crystal	symmetry	lab value	theory	remark	result
awaruite (FeNi₃)	-	ordered moment = 2.97 μB (Cu3Au type (L1_2), for Fe, 298 K, neutron diffraction and magnetization), ordered moment = 0.62 μB (Cu3Au type, for Ni, ordered state)	r2SCAN0	-	μ_spin(Fe) 3.63 μ_B; μ_spin(Ni) 1.03 μ_B
orthorhombic Fe1 O4 S1	Pnma, #62	Fe1 O4 S1 (CrVO4 type, Cmcm): ordered moment = 4.1 μB (for Fe)	r2SCAN	-	μ_spin(Fe) 3.39 μ_B
β-FeB	-	ordered moment = 1.1 μB (for Fe, 4 K, magnetisation)	BEEF-vdW	-	μ_spin(Fe) 1.65 μ_B
monoclinic Fe1 Pb4 S14 Sb6	P2₁/c, #14	-	AM05	-	μ_spin(Fe) 0.00 μ_B
LiFePO4	Pnma	ordered moment = 3.93 μB (olivine, single crystal, for Fe, 10 K, single-crystal neutron diffraction)	BLYP	-	μ_spin(Fe) 3.31 μ_B
cubic Fe4 La1 Sb12	Im3̄, #204	-	HSE06+D3	-	μ_spin(Fe) 1.72 μ_B
fayalite (Fe₂SiO₄)	-	ordered moment = 3.88 μB (fayalite, for Fe, 10 K, M1 site, canted, neutron diffraction)	PBE+D3	D3 may have made this false	μ_spin(Fe) 3.37 μ_B
hercynite (FeAl₂O₄)	-	-	HSEsol	-	μ_spin(Fe) 3.28 μ_B
orthorhombic Fe1 La4 S10 Sb2	Pbcm, #57	-	r2SCAN+rVV10	-	μ_spin(Fe) 3.17 μ_B
spinel CdFe2O4	Fd-3m	-	PBE0	-	μ_spin(Fe) 4.06 μ_B
tetragonal As2 Fe2 Sr1	I4/mmm, #139	ordered moment = 1.01 μB (for Fe, in the slightly orthorhombic phase below 205 K, at 1.5 K, by neutron diffraction, on a powder)	optB88-vdW	-	μ_spin(Fe) 1.77 μ_B
Fe2MnGa	Fm-3m	-	PBE	-	μ_spin(Fe) 0.00 μ_B; μ_spin(Mn) 2.30 μ_B